First-principles data

formula  symmetry  theory  result  expt.
MgNb2O6  Pbcn  DFT-HSE06  computed minimum direct band gap 5.30 eV; density 5.00 g cm⁻³; energy relative to the most stable decomposition products -43 meV per atom  optical gap 4.2 eV (single crystal, 15 K, optical absorption edge), density 5.04 g/cm³ (columbite)
BaPd2S4  P2_1/m, no. 11  DFT-HSE06  computed minimum direct band gap 1.95 eV  -
La3AlO6  Cmc2_1, no. 36  DFT-HSE06  computed minimum direct band gap 5.85 eV  -
half-Heusler TaRuSb  -  DFT-HSE06  computed minimum direct band gap 2.60 eV  -
beta-ZrMo2O8  -  DFT-HSE06  computed minimum direct band gap 4.46 eV  -
Na3NiO3  P-1, no. 2  DFT-HSE06  computed minimum direct band gap 3.20 eV  -
Bi4O4Se3  Amm2, no. 38  DFT-HSE06  computed minimum direct band gap 1.63 eV  -
LiZnPO4  Pna2_1, no. 33  DFT-r2SCAN  computed minimum direct band gap 4.91 eV  -
chalcopyrite CaGeN2  -  DFT-HSE06  computed minimum direct band gap 4.09 eV; computed band-gap energy (incl. SOC) 4.09 eV; density 4.44 g cm⁻³; energy relative to the most stable decomposition products 9 meV per atom  -
CaCu2O2  P4_12_12, no. 92  DFT-HSE06  computed minimum direct band gap 3.09 eV  -
ordered Ga1.5Al0.5O3  R-3, no. 148  DFT-HSE06  computed minimum direct band gap 5.42 eV; computed band-gap energy (incl. SOC) 5.28 eV  Ga1.5Al0.5O3 (alloy, monoclinic beta, C2/m): band gap 5.15 eV (film, XPS energy loss onset)
Ag2CuCoO4  P2/m, no. 10  r²SCAN+U+rVV10  computed minimum direct band gap 0.60 eV  -
orthorhombic HCl  -  DFT-HSE06  computed minimum direct band gap 7.26 eV  -
Zn2Al2S5  P2_1, no. 4  DFT-HSE06  computed minimum direct band gap 4.23 eV; density 3.02 g cm⁻³; energy relative to the most stable decomposition products 21 meV per atom  -
Cu2CdGeSeS3  Cm, no. 8  DFT-HSE06  computed minimum direct band gap 1.46 eV; computed band-gap energy (incl. SOC) 1.44 eV; density 4.84 g cm⁻³; energy relative to the most stable decomposition products 4 meV per atom  -
AlAsO3  R-3, no. 148  DFT-HSE06  computed minimum direct band gap 5.86 eV  -
Hg3BeSe4  I-42m, no. 121  DFT-HSE06  computed minimum direct band gap 0.80 eV; computed band-gap energy (incl. SOC) 0.67 eV  -
MgZnTeSe  R3m, no. 160  DFT-HSE06  computed minimum direct band gap 2.54 eV  -
Ga4SiSb2Se  I-42m  DFT-HSE06  computed minimum direct band gap 0.94 eV  -
Tl4V2O7  P-3m1, no. 164  DFT-HSE06  computed minimum direct band gap 3.47 eV; density 6.96 g cm⁻³; energy relative to the most stable decomposition products -5 meV per atom  Tl4V2O7 (phase not stated): density 8.21 g/cm³ (292 K)
CuInTeS  I212121  DFT-HSE06  computed minimum direct band gap 0.78 eV  -
Li2CoF4  Imma, no. 74  r²SCAN+U  computed minimum direct band gap 3.80 eV  -
Sr3Zn2P4  C2/m, no. 12  DFT-HSE06  computed minimum direct band gap 0.26 eV  -
Ag2HgSnTe2Se2  C2  DFT-HSE06  computed minimum direct band gap 0.45 eV  -